Calculated properties

Calculations on CdInSbTe (space group Pmm2) with HSEsol yield a volume of 34.1 Å³ per atom. Measurements on MgWO4 (P2/c) find a volume of 11.00 Å³/atom (diffraction). With r2SCAN+rVV10, we obtain for wolframite-type MgWO4 (space group P2/c) a volume of 10.8 Å³ per atom.